HSE12 gives rhombohedral CaHfS3 (R-3, rhombohedral) an optical absorption threshold at 10 per micron of 3.791 eV, a R(589 nm) of 18.42 %, a refractive index at 589 nm of 2.503, an Im(ñ) at 589 nm of 0.000, a refractive index at 193 nm of 2.284 and an Im(ñ) at 193 nm of 1.175.

TASK gives C26H12F6N2S4 (P-1) a hole effective mass m_h* harmonically averaged over directions of 6.343 m_0.

AM05 gives FePt2Pd6 (C2/m) (+4.5% shear strain between [001] and [010]) an average DOS within approximately ±0.2 eV of the Fermi level of 1.109 states/eV per atom, a degree of spin polarisation around E_F of -8.62 % and a maximum spin magnetic moment on a single atom of 3.261 μB.

optPBE-vdW gives Ti4AlN3 MAX phase (biaxially strained by +3% in the (10-10) plane) an elastic strain energy of 24.70 meV atom⁻¹ and an average in-plane normal stress (+ tensile, − compressive) of 11.07 GPa.

evGW0@PBEsol predicts that orthorhombic antiperovskite Ba3GeO (+1.2% shear, axes [001] and [100]) has a theoretical lowest direct bandgap of 0.440 eV. Experiment gives Ba3GeO (Pnma) an optical gap of 0.58 eV (at an unstated temperature, by diffuse reflectance, on a polycrystal).

DFT-PBEsol gives rhombohedral CoNiAl5 (R3m, rhombohedral) a theoretical energy band gap of 0.00 eV.

GFN1-xTB (tight binding) gives trigonal Ga4NPAs2 (P3m1, trigonal) a volume per atom of 20.9 A^3/atom.

GAM predicts that tetragonal La4BiS7 (P-4m2, tetragonal) (remark: doubtful: it includes the strain energy of another functional's geometry) has a ΔH_f of -1.37 eV atom⁻¹.

hybrid DFT (HSE06) predicts that tetragonal TaWCo4Al2 (P4/mmm, tetragonal) has a theoretical energy band gap of 0.00 eV.

DFT (r2SCAN) predicts that monoclinic Li3CrH6 (C2/m, monoclinic) has an average of the 6 shortest interatomic distances from the Cr site of 1.705 Å.

hybrid DFT (HSE06) gives hexagonal Ba3As2Sb (P-62m, hexagonal) (biaxially strained by -3.6% in the (10-10) plane) a volume per atom of 37.0 A^3/atom.

DFT (r2SCAN) gives monoclinic SrSi4O9 (C2, monoclinic) a bulk elastic modulus of 158 GPa.

DFT (r2SCAN) predicts that Ga4GeSe3 (P2/c) has a D_calc of 6.084 g/cm³, a mean distance to the closest neighbouring atom of 2.641 Å, a unit-cell parameter a of 6.622 Å, a unit cell dimension b of 7.738 Å, a unit-cell parameter c of 6.642 Å and a β (conventional cell) of 109.3 °.

DFT (r2SCAN) predicts that monoclinic AlVNb2O8 (Cm, monoclinic) (magnetic ordering: ferromagnetic) has a ΔH_f of -3.00 eV atom⁻¹.

PET-OMat-S (machine-learned potential) predicts that rhombohedral MgHg4S3Te2 (R3m, rhombohedral) (remark: without LO-TO splitting) has an ω_max(Γ) of 265 1/cm.

hybrid DFT (HSE06) predicts that tetragonal AgZn2GaSe4 (I-42m, tetragonal) has a theoretical lowest direct bandgap of 1.840 eV.